Calculated properties

Experiment gives PbTiO3 (P4mm) at ambient pressure a Debye temperature of 337 K (polycrystal, calorimetric, specific heat). According to PBEsol, tetragonal perovskite lead titanium oxide (pressure: 20 GPa) (remark: doubtful) has a S-wave velocity of the polycrystalline material of 3.272 km/s and a θ_D from elastic constants of 490.3 K.
According to PBEsol on HSE06 bands+SOC, Ga2AlN3 (space group P3m1) has a 300 K electron mobility averaged over x, y and z of 1330 cm²/(V s), an electron mobility (⊥ c, 300 K) of 1326 cm²/(V s), a μ_e,∥c (300 K) of 1338 cm²/(V s), a μ_h (300 K, directional average) of 59.21 cm²/(V s), a basal-plane hole mobility at 300 K of 81.16 cm²/(V s) and a c-axis μ_p at 300 K of 15.31 cm²/(V s).